When orthorhombic C1 Ge2 (Imm2, No. 44) is calculated with DFT (PBEsol), the DOS within ~0.2 eV of E_F is 0.092 states/eV per atom.
We ran r²SCAN+SOC on Sn5Ge3Si2 (Cm) (remark: doubtful: the gap is so narrow that the bands may be crossed or inverted) and found that its theoretical direct band gap is 0.040 eV.
When monoclinic ordered Zr0.5Ti0.5O2 (Pc, No. 7) (in the unit cell of HfZrO4) is calculated with hybrid DFT (HSE06), the theoretical direct band gap is 4.430 eV. As measured, unstrained Zr0.5Ti0.5O2 (alloy, Pbcn) has a band gap of 3.65 eV (diffuse reflectance at room temperature).
When trigonal Pt1 S3 Sn2 Te3 (P3m1, No. 156) is calculated with optB88-vdW, the DOS within ~0.2 eV of E_F is 0.357 states/eV per atom.
When hexagonal Ba1 Ge1 Zn1 (P63/mmc, No. 194) (+2.4% (0001) biaxial strain) is calculated with HSEsol, the volume is 27.8 Å^3/atom. As measured, unstrained Ba1 Ge1 Zn1 (P63/mmc) has a volume of 27.68 Å³/atom (diffraction).
We ran evGW0@PBEsol on monoclinic Al1 Au1 S2 (C2/c, No. 15) (-1.5% (001) biaxial strain) and found that its theoretical electronic band gap is 1.29 eV.
When monoclinic As2 B3 Ga1 Sb2 (Cm, No. 8) is calculated with PET-OMAD-S (machine-learned potential), the G_H is 63.63 GPa, the Young's modulus (Voigt–Reuss–Hill average) is 156.1 GPa, the ν_H is 0.227, the Vickers hardness H_V from an empirical formula is 9.608 GPa, the polycrystalline longitudinal sound velocity is 5.566 km/s and the polycrystalline transverse sound velocity is 3.308 km/s.
We ran DFT (r2SCAN) on tetragonal ordered Ba0.5Sr0.5Cu (P4/mmm, No. 123) and found that its DOS within ~0.2 eV of E_F is 0.778 states/eV per atom, its mean carrier speed at the Fermi energy is 4.596 10⁵ m/s, its free-carrier plasma energy averaged over all directions is 4.529 eV, its free-carrier plasma energy in the ab plane is 4.567 eV, its c-axis unscreened plasma energy is 4.453 eV and its ρ_0λ averaged over transport directions is 13.31 10⁻¹⁶ Ω m².
When Cu2CdSiS4 (I-42m) is calculated with MACE-MPA-0+D3(BJ) (machine-learned potential), the incompressibility is 80 GPa.
We ran PET-OMat-S (machine-learned potential) on AgTi2As3 (P-4m2) and found that its G_H is 27.51 GPa, its Young's modulus (Voigt–Reuss–Hill average) is 75.92 GPa, its single-crystal elastic constant C11 is 149.0 GPa, its single-crystal elastic constant C12 is 104.6 GPa, its single-crystal elastic constant C13 is 69.86 GPa and its single-crystal elastic constant C33 is 161.6 GPa.
When Ca6TiS8 (Fm-3m) is calculated with hybrid DFT (HSE06), the volume is 23.7 Å^3/atom.
When Mn2AlB2 MAB phase (Cmmm) is calculated with hybrid DFT (HSE06) (remark: doubtful: the run may have ended in a false, metastable or unconverged electronic or spin state), the DOS within ~0.2 eV of E_F is 0.103 states/eV per atom, the spin polarisation near the Fermi level is 99.21 % and the max. atomic spin moment m_s is 0.624 Bohr magnetons. Measurements on it find an ordered moment of 0.71 μB (for Mn, 1.6 K, neutron powder diffraction).
When A-type Y2O3 (+1.6% (0001) biaxial strain) is calculated with mBEEF, the theoretical electronic band gap is 4.77 eV. In experiments on unstrained Y2O3 (Ia-3), the band gap is 5.6 eV (approximate).
We ran hybrid DFT (HSE06) on rhombohedral Au1 Bi2 Ga1 (R3m, No. 160) (pressurized to 1.5 GPa) and found that its DOS within ~0.2 eV of E_F is 0.417 states/eV per atom and its mean carrier speed at the Fermi energy is 6.834 10⁵ m/s.
When tetragonal Rh2 Ru4 Ta1 W1 (P4/mmm, No. 123) is calculated with DFT (r2SCAN), the formation energy from the elements is -0.24 eV/atom.
We ran PET-OMat-S (machine-learned potential) on orthorhombic C1 Ge2 Si1 (Pmm2, No. 25) (remark: doubtful: it relaxed to a cell whose proportions differ from the given one's by over 8%) and found that its formation energy from the elements is 0.39 eV/atom.
We ran r²SCAN+D3(BJ) on monoclinic Ge1 S2 Se2 Sn1 (Cm, No. 8) (in the unit cell of ZrSnS2Se2) and found that its ⟨d_NN⟩ is 2.539 Å and its avg. NN distance at the Ge site (6 neighbors) is 2.550 Å.
When orthorhombic Nb1 Si2 Ti1 (Pmn21, No. 31) is calculated with PET-MAD-S 1.6 (machine-learned potential), the volume is 15.0 Å^3/atom.
We ran PBEsol on HSE06 bands + spin-orbit coupling on 2H-WSe2 (P63/mmc) (at 4.5 GPa) (remark: doubtful) and found that its μ_n (directional avg., T = 300 K) is 315.3 cm²/(V s) and its c-axis electron mobility at 300 K is 344.4 cm²/(V s). Experiment gives WSe2 (P63/mmc) at ambient pressure an electron mobility of 100 cm²/(V s).
When tetragonal Li1 O1 (P42/mnm, No. 136) (-3% (001) biaxial strain) is calculated with DFT (LDA), the theoretical electronic band gap is 3.19 eV. In experiments on unstrained Li1 O1 (P63/mmc), the optical gap is 3.0 eV (powder, 295 K, UV/Vis diffuse reflectance).
We ran DFT (LDA) on Ba2Sb2O5 (P21/c) and found that its formation energy from the elements is -2.41 eV/atom.
We ran DFT (PBEsol) on tetragonal Ag1 Cd1 Ge1 Na1 Se4 (I-4, No. 82) ([100] axis strained uniaxially by +1%) and found that its lowest Γ-point phonon frequency excluding acoustic modes (imaginary reported as negative) is 19.73 cm-1.
We ran r²SCAN+D3(BJ)-ATM on orthorhombic Al1 Cu1 Mg1 (Imma, No. 74) (pressurized to 15 GPa) and found that its DOS within ~0.2 eV of E_F is 0.184 states/eV per atom.
When trigonal Hg5 Mg1 Se4 Te2 (P3m1, No. 156) (+2% (0001) biaxial strain) is calculated with DFT (PBEsol), the strain energy per atom is 5.794 meV per atom and the average in-plane stress (tensile positive) is 1.509 GPa.